Q: What does MVS give for CrFeNi₆ (space group P4/mmm, tetragonal)?
A: The net magnetic moment is 1.2 μB per atom.

Task: estimate the rMS-RPBEl result for Mo₃Pt₃Co₂ (space group Pmm2, orthorhombic).
Answer: net magnetic moment 0.4 μB per atom

Task: estimate the DFT-HSE06 result for CoRu₂Sb (space group Fm3̄m, cubic) (+2% isotropic strain within the (111) plane).
Answer: net magnetic moment 0.6 μB per atom

Task: estimate the DFT-PBEsol result for HfZrIr₂Co₂In₂ (space group P4̄m2, tetragonal) (-0.8% isotropic strain within the (001) plane).
Answer: net magnetic moment 0.3 μB per atom

Task: estimate the mTASK result for Nb₂Ir₃Co₃ (space group P6̄m2, hexagonal).
Answer: net magnetic moment 0.5 μB per atom

Task: estimate the DFT-HSE06 result for Na₂MoF₆ (space group P3̄1m, trigonal) (+0.75% isotropic strain within the (101̄0) plane).
Answer: net magnetic moment 0.2 μB per atom

Task: estimate the DFT-PBEsol result for MnCo₂Pb (space group Fm3̄m, cubic).
Answer: net magnetic moment 1.3 μB per atom

Q: What does DFT-HSE06 give for Cs2CuNiCl6 (space group P-3m1)?
A: The net magnetic moment is 0.3 μB per atom.

Task: estimate the BEEF-vdW result for FeIr3 (space group Pm-3m) (+2.25% biaxial strain in the (111) plane).
Answer: net magnetic moment 0.0 μB per atom

Q: What does HISS give for HfZr₂VTe₈ (space group P2/m, monoclinic)?
A: The net magnetic moment is 0.2 μB per atom.

Task: estimate the N12 result for CuPbF₆ (space group P3̄, trigonal) (remark: doubtful).
Answer: net magnetic moment 0.1 μB per atom

Task: estimate the DFT-r2SCAN result for Ir₃Fe₃Cu₂ (space group Cmmm, orthorhombic).
Answer: net magnetic moment 1.4 μB per atom

Q: What does WC give for CsCl-type cobalt monosilicide (space group Pm3̄m, cubic) (under uniaxial strain of +1% in the [111] direction)?
A: The net magnetic moment is 0.2 μB per atom.

Q: What does TM give for Mg₆RuS₆O₂ (space group I4/mmm, tetragonal)?
A: The net magnetic moment is 0.1 μB per atom.

Q: What does AM05 give for Pt₃Ni₄ (space group R3, rhombohedral)?
A: The net magnetic moment is 0.5 μB per atom.

Task: estimate the LDA (VWN) result for Mn4Ni5 (space group I4/mmm) (+3% biaxial strain in the (001) plane) (remark: not the ground state).
Answer: net magnetic moment 1.6 μB per atom

Q: What does WC give for LiFeS2 (space group I41/amd)?
A: The net magnetic moment is 0.6 μB per atom.

Task: estimate the DFT-r2SCAN result for LuMn₆Se₈ (space group Fm3̄m, cubic) (remark: not the ground state).
Answer: net magnetic moment 1.9 μB per atom

Task: estimate the r²SCAN+rVV10 result for C₁₄H₁₆Cu₂N₈S₄ (space group P1̄, triclinic) (pressure: 2 GPa).
Answer: net magnetic moment 0.0 μB per atom

Task: estimate the DFT-HSE06 result for Sr3MgFe2O9 (space group P-3m1) (on the lattice of Ba3MgFe2O9).
Answer: net magnetic moment 0.0 μB per atom

Task: estimate the DFT-r2SCAN result for alpha-Sr₂VO₄ (space group I4/mmm, tetragonal) (-1% isotropic strain within the (100) plane).
Answer: net magnetic moment 0.1 μB per atom

Task: estimate the MS-B86bl result for Mn₂FeGa (space group P4/mmm, tetragonal).
Answer: net magnetic moment 1.7 μB per atom
When Mn2FeGa (tetragonal Heusler (D0_22-type), I4/mmm) is measured, the saturation moment per atom is 0.1775 μB (5 K, magnetometry).

Q: What does rev-vdW-DF2 give for Mn2ClI5 (space group Amm2)?
A: The net magnetic moment is 1.0 μB per atom.

Task: estimate the DFT-r2SCAN result for Co₁₀NiPtAl₄ (space group Imm2, orthorhombic) (under uniaxial strain of -4.5% in the [100] direction) (remark: doubtful: the cells may be in different spin or electronic states, so their differences needn't come from the stated change).
Answer: net magnetic moment 0.9 μB per atom

Q: What does DFT-r2SCAN give for Lu3Fe2Co6Ni (space group R-3m) (on the lattice of Y3Fe2Co6Ni)?
A: The net magnetic moment is 1.1 μB per atom.

Q: What does DFT-HSE06 give for BaCr₃O₄ (space group Cmmm, orthorhombic) (remark: not the ground state)?
A: The net magnetic moment is 1.5 μB per atom.

Q: What does WC give for Mn₂ZnGa (space group P4/mmm, tetragonal)?
A: The net magnetic moment is 1.3 μB per atom.

Task: estimate the PBEsol+SOC result for manganese aluminum (space group P4/mmm, tetragonal) (under uniaxial strain of -0.75% in the [001] direction).
Answer: net magnetic moment 1.1 μB per atom

Task: estimate the DFT-HSE06 result for MnRu (space group Pm3̄m, cubic) (in the MnFe lattice).
Answer: net magnetic moment 1.6 μB per atom

Task: estimate the EV93 result for Na₃Mn₂BiO₆ (space group C2, monoclinic).
Answer: net magnetic moment 0.0 μB per atom

Task: estimate the DFT-PBEsol result for MnIrCoAl (space group P4/nmm, tetragonal).
Answer: net magnetic moment 1.0 μB per atom

Task: estimate the DFT-r2SCAN result for Co₄PtRh₃ (space group R3m, rhombohedral).
Answer: net magnetic moment 1.3 μB per atom